Compound & Space group & System & Method & Result & measured \\
\hline
CuNiO(PO4) & C2/m & compare: mixture & LDA & volume V calculated within the local density approximation (LDA) 10.51 A^3/atom; formation energy in the local density approximation -1.571 eV/atom; largest atomic magnetic moment in the local density approximation 0.75 Bohr magnetons & - \\
perovskite BaHfS₃ & - & - & r²SCAN+rVV10 & net spin moment 0.0 μB per atom & - \\
BaAgAl₂Sn & P4/nmm & - & r²SCAN+rVV10 & E_form -0.4 eV/atom & - \\
PbWO₄ & I4₁/amd & compare: structure & LDA & volume V calculated within the local density approximation (LDA) 16.53 A^3/atom; formation energy in the local density approximation -2.083 eV/atom & PbWO4 (I41/a): volume = 14.89 Å³/atom (diffraction), formation enthalpy = -1121 kJ/mol (298 K, Kubaschewski's thermochemical tables) \\
rutile CoF₂ & - & - & r2SCAN & net spin moment 0.0 μB per atom & - \\
Al₂Si₄O₁₁ & P1 & - & the Bethe-Salpeter equation (on r²SCAN's bands) & S1 exciton binding energy (BSE) 0.942 eV; E(S1) − E(T1) 143.3 meV & - \\
ZrTiF6 & Fm-3m & - & r²SCAN+U & E_form -3.8 eV/atom & - \\
K2ReCl6 & P4/mmm & - & r²SCAN+rVV10 & ρ_calc 3.46 g/cm3; energy relative to competing phases 206 meV/atom; atomisation energy per atom 3.40 eV/atom; density of states at the Fermi energy 0.35 per eV per atom & K2ReCl6 (Fm-3m): density = 3.34 g/cm³ \\
TbAuGe & P63mc & - & r2SCAN & ρ_calc 11.32 g/cm3; energy relative to competing phases -100 meV/atom; density of states at the Fermi energy 0.13 per eV per atom & - \\
Ta₂WOs & Fm3̄m & - & r2SCAN & bulk modulus K 287 GPa & - \\
HgBe₂O₃ & Cmmm & - & r2SCAN & ρ_calc 6.74 g/cm3; energy relative to competing phases 157 meV/atom; atomisation energy per atom 4.73 eV/atom & - \\
SrCdSe₂ & R3m & - & r²SCAN+rVV10 & calculated band gap 1.5 eV & - \\